First-principles data

We ran DFT-PBEsol on HfCo₄Al₈ intermetallic in I4/mmm, No. 139 and found that its volume is 13.5 Å³/atom.
We ran DFT-PBE on the sodium lanthanum zirconium oxide NaLaZr₂O₆ in P4/mmm, No. 123 and found that its volume is 14.1 Å³/atom.
When Re₂FeCu intermetallic in Pmm2, No. 25 (-3.6% uniaxial deformation along [001]) is calculated with DFT-PBE, the volume is 13.2 Å³/atom.
We ran DFT-PBE on Y₂CoGa₈ intermetallic in P4/mmm, No. 123 and found that its volume is 18.3 Å³/atom.
We ran DFT-PBE on the lithium cobalt oxide LiCoO₂ in P4/mmm, No. 123 and found that its volume is 8.2 Å³/atom. When LiCoO2 (R-3m) is measured, the volume is 8.04 Å³/atom (298 K, diffraction).
When the lead silicide PbSi₃ in C2/m, No. 12 is calculated with DFT-PBEsol, the volume is 24.0 Å³/atom.
When Fe2O3 in R-3c (-1% biaxial strain in the (0001) plane) is calculated with rigid-ion Morse (force field), the volume is 9.4 Å³/atom. Experiment gives unstrained Fe2O3 (R-3c) a volume of 10.04 Å³/atom (diffraction).
When CsCl-type YAg is calculated with DFT-PBE, the volume is 24.2 Å³/atom. In experiments on YAg (Pm-3m), the volume is 23.52 Å³/atom (diffraction).
We ran DFT-PBEsol on SrSO₃ in P2₁/m, No. 11 and found that its volume is 13.9 Å³/atom.
We ran DFT-PBEsol on HfAg₅Sn₂ intermetallic in Pmm2, No. 25 and found that its volume is 18.7 Å³/atom.
When 1T-SnSe₂ is calculated with DFT (LDA), the volume is 24.7 Å³/atom. Measurements on it find a volume of 25.74 Å³/atom (diffraction).
We ran PET-OMat-S (machine-learned potential) on the cesium platinum selenide CsPt₂Se₃ in R3̄m, No. 166 (+2% (101̄0) biaxial strain) and found that its volume is 30.8 Å³/atom.
We ran PET-MAD-S 1.6 (machine-learned potential) on the lithium strontium tantalum sulfide Li₂SrTa₂S₇ in I4/mmm, No. 139 and found that its volume is 20.1 Å³/atom.
When the silver gold oxide AgAu₃O₂ in R3̄m, No. 166 is calculated with AM05, the volume is 17.3 Å³/atom.
When Zn₅S₃Se₂ in R3m, No. 160 is calculated with MACE-MPA-0 (machine-learned potential), the volume is 21.6 Å³/atom.
We ran PBE+U on the gadolinium neodymium copper silicide Gd₃NdCu₂Si₆ in P6/mmm, No. 191 and found that its volume is 19.6 Å³/atom.